DFT results

Si4TaW2Zr (space group Pm); r2SCAN; N(E) within ~0.2 eV of E_F: 0.583 states/eV per atom
GeN2OSi (space group Cc), under uniaxial strain of -2% in the [010] direction; PBEsol; calculated smallest valence-to-conduction band gap at the same k-point: 3.877 eV
CrN3Sr3 (space group P63/m), under uniaxial strain of +2% in the [1-100] direction; PBE; average volume per atom: 20 A^3/atom
AgOSY (space group I-4m2); PET-MAD-S 1.6 (machine-learned potential); average volume per atom: 18 A^3/atom
ordered GaAs0.5Sb0.5 (space group P-4m2); optB88-vdW; average volume per atom: 23 A^3/atom
NbW3 (space group Fm-3m); PBEsol; cell length a: 6.354 angstrom; mass density: 16.68 g cm⁻³; average nearest-neighbour interatomic distance: 2.752 angstrom
MgO3Zn2 (space group Cm), Cm-type order, 44% pairs of dissimilar atoms; LDA; average volume per atom: 11 A^3/atom
Ba2O6PbTi (space group Fm-3m), P = 5 GPa; PET-OMat-S+D3(BJ) (machine-learned potential); average volume per atom: 14 A^3/atom
trirutile-type lithium hexafluoromolybdate(IV); MACE-MPA-0 (machine-learned potential); average volume per atom: 12 A^3/atom; vs measured: volume = 11.21 Å³/atom (diffraction)
V3NbC4 (space group P4/mmm); MACE-MPA-0 (machine-learned potential); formation energy: -0.4 eV per atom
CNb2Ti (space group R-3m); r2SCAN; average volume per atom: 15 A^3/atom
Bi2CoIn2Ni (space group R3m), under uniaxial strain of +0.75% in the [0001] direction; PBE; N(E) within ~0.2 eV of E_F: 0.785 states/eV per atom
SiO2 (space group P6222), +1.5% uniaxial strain along [1-100]; HSE06; calculated smallest valence-to-conduction band gap at the same k-point: 7.535 eV; vs measured: unstrained SiO2 (P42/mnm): optical gap = 8.75 eV (single crystal, 290 K, optical absorption threshold)
BaSrHf2O6 (space group P4/mmm), -1.2% uniaxial strain along [110]; PBEsol; cell length a: 5.801 angstrom; unit-cell edge length c: 4.142 angstrom; mass density: 8.077 g cm⁻³; average nearest-neighbour interatomic distance: 2.201 angstrom; shortest Sr nearest-neighbour distance: 2.738 angstrom; largest Sr–ligand distance in the first coordination shell: 3.068 angstrom
Zr2HfO6 (space group P-3m1); SevenNet-l3i5+D3(BJ) (machine-learned potential); average volume per atom: 11 A^3/atom
stannous selenide, two-dimensional structure; HSE06; CBM depth below vacuum: 3.2 eV